First-principles data

When the (100) surface of V2RuCoGe2 (Pmn21) (3.8 Å film) is calculated with r²SCAN, the density of states within about 0.2 eV of the Fermi level is 0.848 states/eV per atom. We ran optB88-vdW on the (100) surface of IrPtGeSi (Pmn21) (3.6 Å film) and found that its density of states within about 0.2 eV of the Fermi level is 0.474 states/eV per atom. We ran GGA-PBE on ordered TiGe0.5Si1.5 (No. 5) and found that its density of states within about 0.2 eV of the Fermi level is 0.376 states/eV per atom. When intermetallic RhCo (No. 194) is calculated with GGA-PBEsol, the density of states within about 0.2 eV of the Fermi level is 1.411 states/eV per atom, the mean Fermi velocity is 2.980 10⁵ m/s, the spin polarisation near the Fermi level is -24.67 % and the largest spin moment on one atom is 1.802 μB. When the (110) face of intermetallic Ta2WRu (No. 123) (film 11.2 angstroms in thickness) is calculated with GGA-PBE, the density of states within about 0.2 eV of the Fermi level is 0.746 states/eV per atom. When the (101) face of intermetallic YTi2Ga4 (No. 139) (film 12.5 angstroms in thickness) is calculated with LDA, the density of states within about 0.2 eV of the Fermi level is 0.821 states/eV per atom. We ran GGA-PBEsol on the (110) face of gadolinium yttrium nitride (GdYN2) (No. 123) (film 4.9 angstroms in thickness) and found that its density of states within about 0.2 eV of the Fermi level is 0.017 states/eV per atom and its largest spin moment on one atom is 6.780 μB. We ran r²SCAN on the (010) face of ordered WGe0.5Si1.5 (No. 38) (film 11.5 angstroms in thickness) and found that its density of states within about 0.2 eV of the Fermi level is 0.478 states/eV per atom. When FeB-type LaSi is calculated with r²SCAN, the density of states within about 0.2 eV of the Fermi level is 0.830 states/eV per atom. When an atomically thin sheet of zirconium bromide (ZrBr) (No. 166) (1-layer-thick film) is calculated with r²SCAN (remark: doubtful), the density of states within about 0.2 eV of the Fermi level is 0.168 states/eV per atom. We ran GGA-PBEsol on the (10-10) face of hexagonal Pd2Ge (film 17.3 angstroms in thickness) and found that its density of states within about 0.2 eV of the Fermi level is 0.265 states/eV per atom. We ran r²SCAN on the (001) face of chromium selenide (Cr3Se4) (No. 12) (film 11.2 angstroms in thickness) and found that its density of states within about 0.2 eV of the Fermi level is 0.253 states/eV per atom, its spin polarisation near the Fermi level is 99.51 % and its largest spin moment on one atom is 3.655 μB. We ran r²SCAN+D3(BJ)-ATM on the (110) face of lanthanum iridium phosphide (LaIrP) (No. 109) (film 8.7 angstroms in thickness) and found that its density of states within about 0.2 eV of the Fermi level is 0.500 states/eV per atom. We ran PW91 on intermetallic Li2Au5 (No. 12) and found that its density of states within about 0.2 eV of the Fermi level is 0.279 states/eV per atom. When the (010) face of intermetallic AgCu2Sn (No. 11) (film 4.5 angstroms in thickness) is calculated with GGA-PBE, the density of states within about 0.2 eV of the Fermi level is 0.566 states/eV per atom. We ran GGA-PBEsol on Fe3Sn (P63/mmc) and found that its density of states within about 0.2 eV of the Fermi level is 0.642 states/eV per atom, its spin polarisation near the Fermi level is -8.04 % and its largest spin moment on one atom is 2.208 μB. Measurements on it find an ordered moment of 2.27 μB (single crystal, for Fe, 2 K, SQUID saturation magnetisation per Fe). We ran GGA-PBE on the (010) surface of IrNiSi2 (Pmc21) (17.9 Å film) and found that its density of states within about 0.2 eV of the Fermi level is 0.332 states/eV per atom. We ran LDA on VTiCN (R3m) and found that its density of states within about 0.2 eV of the Fermi level is 0.396 states/eV per atom and its mean Fermi velocity is 4.514 10⁵ m/s. We ran LDA on intermetallic NbPt2 (No. 71) and found that its density of states within about 0.2 eV of the Fermi level is 0.532 states/eV per atom and its mean Fermi velocity is 6.275 10⁵ m/s. We ran r²SCAN on the (110) surface of ScZrCu2 (P4/mmm) (6.8 Å film) and found that its density of states within about 0.2 eV of the Fermi level is 1.022 states/eV per atom. When intermetallic NbMo5 (No. 10) is calculated with GGA-PBEsol, the density of states within about 0.2 eV of the Fermi level is 0.523 states/eV per atom. We ran GGA-PBEsol on the (100) face of rutile-type IrO2 (film 4.5 angstroms in thickness) and found that its density of states within about 0.2 eV of the Fermi level is 0.934 states/eV per atom. When a (110) surface slab of intermetallic AuInSn (roughly 9 Å in thickness, outermost In sites occupied by Ag) is calculated with GGA-PBE (remark: doubtful), the density of states within about 0.2 eV of the Fermi level is 0.314 states/eV per atom. We ran GGA-PBEsol on the (11-20) face of V2CAs (No. 194) (film 6.1 angstroms in thickness) and found that its density of states within about 0.2 eV of the Fermi level is 0.848 states/eV per atom.